{"compound": "ordered BiSbSe1.5S0.5Te", "space_group": "No. 6", "method": "LDA", "cell volume per atom [Å³/atom]": 27.8}
{"compound": "chalcopyrite AgAlS2", "method": "GGA-PBEsol", "cell volume per atom [Å³/atom]": 20.7, "lab value": "volume = 20.80 Å³/atom (diffraction)"}
{"compound": "tetragonal WO3", "space_group": "No. 129", "method": "GGA-PBEsol", "cell volume per atom [Å³/atom]": 13.9, "lab value": "volume = 13.83 Å³/atom (diffraction)"}
{"compound": "Ba6SiGeO10", "space_group": "I-42m", "method": "rigid-ion Morse (force field)", "cell volume per atom [Å³/atom]": 17.3}
{"compound": "Al6P2As3Sb", "space_group": "Cm", "method": "GFN1-xTB (tight binding)", "cell volume per atom [Å³/atom]": 22.0}
{"compound": "Nb3Te4", "space_group": "No. 176", "method": "SevenNet-l3i5 (machine-learned potential)", "cell volume per atom [Å³/atom]": 26.5, "lab value": "volume = 25.69 Å³/atom (diffraction)"}
{"compound": "IrSn2", "space_group": "Fm-3m", "method": "PBE+rVV10L", "cell volume per atom [Å³/atom]": 21.8, "lab value": "volume = 21.22 Å³/atom (diffraction)"}
{"compound": "CsRbPtCl6", "space_group": "F-43m", "method": "MACE-MPA-0 (machine-learned potential)", "cell volume per atom [Å³/atom]": 32.6}
{"compound": "Hf3TiSe8", "space_group": "C2/m", "method": "PBE+D3(BJ)", "cell volume per atom [Å³/atom]": 23.4}
{"compound": "ordered Ba0.5Sr0.5TiO3", "space_group": "No. 160", "method": "GGA-PBE", "cell volume per atom [Å³/atom]": 12.8}
{"compound": "cubic CdF2", "method": "CHGNet 0.3.0 (machine-learned potential)", "cell volume per atom [Å³/atom]": 13.8, "lab value": "volume = 13.03 Å³/atom (diffraction)"}
{"compound": "ReTe2", "space_group": "No. 205", "method": "GGA-PBE", "cell volume per atom [Å³/atom]": 23.3}
{"compound": "HfTaSi4", "space_group": "No. 51", "method": "LDA", "cell volume per atom [Å³/atom]": 15.0}
{"compound": "Na2Zn2SiSe", "space_group": "P4mm", "method": "MACE-MPA-0 (machine-learned potential)", "cell volume per atom [Å³/atom]": 21.0}
{"compound": "ordered Ga0.5Al0.5", "space_group": "No. 166", "method": "MACE-MPA-0 (machine-learned potential)", "cell volume per atom [Å³/atom]": 17.3}
{"compound": "Nb2W2Mo", "space_group": "No. 12", "method": "LDA", "cell volume per atom [Å³/atom]": 15.8}
{"compound": "MoTaO4", "space_group": "No. 113", "method": "LDA", "cell volume per atom [Å³/atom]": 11.1}
{"compound": "ordered Zn0.6Cd0.4S0.8Te0.2", "space_group": "No. 44", "method": "Stillinger-Weber (force field)", "cell volume per atom [Å³/atom]": 23.4}
{"compound": "SrTiO3", "space_group": "R3m", "method": "rigid-ion Morse (force field)", "remark": "doubtful", "cell volume per atom [Å³/atom]": 12.1, "lab value": "SrTiO3 (Pm-3m): volume = 11.85 Å³/atom (diffraction)"}
{"compound": "Zn2TeSe", "space_group": "P-4m2", "method": "Stillinger-Weber (force field)", "cell volume per atom [Å³/atom]": 25.6}
{"compound": "Pb2CaWO6", "space_group": "No. 87", "method": "r²SCAN", "cell volume per atom [Å³/atom]": 14.1}
{"compound": "Sn2Ge2SeTe3", "space_group": "Cm", "method": "PET-OMat-S (machine-learned potential)", "cell volume per atom [Å³/atom]": 29.7}
{"compound": "SrAl4", "space_group": "No. 139", "method": "MACE-MPA-0 (machine-learned potential)", "cell volume per atom [Å³/atom]": 22.1}
{"compound": "6H-ZnS", "method": "revPBE+D3", "cell volume per atom [Å³/atom]": 19.6, "lab value": "ZnS (10-layer polytype, P63mc): volume = 19.76 Å³/atom (diffraction)"}
{"compound": "ThTi2O6", "space_group": "C2/m", "method": "MACE-MPA-0 (machine-learned potential)", "cell volume per atom [Å³/atom]": 13.2, "lab value": "volume = 12.84 Å³/atom (diffraction)"}
{"compound": "Co2SiGe", "space_group": "P4/mmm", "method": "GGA-PBEsol", "cell volume per atom [Å³/atom]": 11.2}
{"compound": "α-BeCl2", "space_group": "Ibam", "method": "r2SCAN+D3(BJ)", "cell volume per atom [Å³/atom]": 21.6, "lab value": "volume = 22.58 Å³/atom (diffraction)"}
{"compound": "HfZrSi2O8", "space_group": "I-4m2", "method": "GGA-PBEsol", "cell volume per atom [Å³/atom]": 10.8}
{"compound": "Nb3Bi", "space_group": "Pm-3n", "method": "AM05", "cell volume per atom [Å³/atom]": 18.6}
{"compound": "ZrNbC2", "space_group": "No. 166", "method": "GGA-PBE", "cell volume per atom [Å³/atom]": 12.0}
{"compound": "K2TlIn", "space_group": "No. 216", "method": "CHGNet 0.3.0 (machine-learned potential)", "cell volume per atom [Å³/atom]": 34.7}
{"compound": "Ti3CN2", "space_group": "No. 164", "method": "PET-MAD-S 1.6 (machine-learned potential)", "cell volume per atom [Å³/atom]": 9.8}